DFT results

Ge4SSe3 (Pm), +1% uniaxial strain along [001] by GLLB-SC → calculated E_g (direct) 1.596 eV
TiNb (Pmmn) by WC → ΔE_f 0.1 eV/atom
GeSb2Se2Te2 (Imm2) by r²SCAN → ΔE_f -0.1 eV/atom
La11CrNi3Ge6 (Cm) by PBE → largest local magnetic moment (spin contribution) 3.020 μ_B
Fe4Mn (Fmmm) by MACE-MPA-0 (machine-learned potential) → ΔE_f 0.0 eV/atom
HfSiO4 (R-3m), (0001) in-plane biaxial strain of -0.75% by PBE (remark: doubtful) → hole effective mass m_h* harmonically averaged over directions 2.109 m_e
K2SeBr6 (Fm-3m) by SevenNet-0 (machine-learned potential) → average volume per atom 34 Å³ per atom [experimental value: volume = 30.91 Å³/atom (diffraction)]
LuF3 (P-3m1) by GW (G0W0 from PBE) (remark: doubtful) → calculated E_g (direct) 7.683 eV
Cd2Mg3S3Se2 (R3m) by MACE-MPA-0 (machine-learned potential) → softest optical mode frequency at q = 0 (negative if unstable) 31.88 cm^-1
LaLuO3 (P3m1) by PBE+D3(BJ) → average volume per atom 15 Å³ per atom
TiN (Fm-3m), cell parameters taken from ZrN by AM05 (remark: without LO-TO splitting) → highest phonon wavenumber at q = 0 (without LO–TO splitting) 262 cm^-1
GaP (F-43m), cell parameters taken from GaAs by PBEsol → calculated energy band gap 0.5 eV [experimental value: unstrained GaP (zinc blende, F-43m): band gap = 2.26 eV (indirect)]
SiSn (Cm), (010) in-plane biaxial strain of -2% by PBE → calculated energy band gap 0.0 eV
Y3Sc2InN6 (P2/m), under uniaxial strain of +1.5% in the [100] direction, other dimensions fixed by PBEsol → calculated energy band gap 0.5 eV
CdSc2S4 (I-4) by LDA → average volume per atom 24 Å³ per atom
Pt8Ge3Si5 (Pm), (001) in-plane biaxial strain of -1% by PBE → density of states within about 0.4 eV of the Fermi energy 0.278 states/eV per atom, energy relative to the unstrained structure 2.664 meV/atom, avg. in-plane stress (+ = tension) -2.407 GPa
RbLiTa2O6 (R32) by PBE → ΔE_f -2.5 eV/atom
wurtzite CdS (P63mc), +1% [11-20] uniaxial strain by PET-MAD-S 1.6 (machine-learned potential) → energy relative to the unstrained structure 0.303 meV/atom, uniaxial stress (tension positive) 0.414 GPa
Ti4CrMoN6 (C2/m), under uniaxial strain of +3.6% in the [100] direction, other dimensions fixed by CHGNet 0.3.0 (machine-learned potential) → energy relative to the unstrained structure 10.32 meV/atom, uniaxial stress (tension positive) 9.822 GPa
MgCrO4 (Cmcm), -2% [001] uniaxial strain by PBEsol → average volume per atom 12 Å³ per atom [experimental value: unstrained MgCrO4 (Cmcm): volume = 11.78 Å³/atom (diffraction)]
Li3Cd (Fm-3m), on the lattice of Li3Pt by PBEsol → softest optical mode frequency at q = 0 (negative if unstable) 268.3 cm^-1
PbCdSSe (P4/mmm) by MACE-MPA-0 (machine-learned potential) → ΔE_f -0.5 eV/atom
ZnSnN2 (R3m) by LDA → average volume per atom 13 Å³ per atom
MgSnO2 (Pm) by rev-vdW-DF2 → ΔE_f -2.0 eV/atom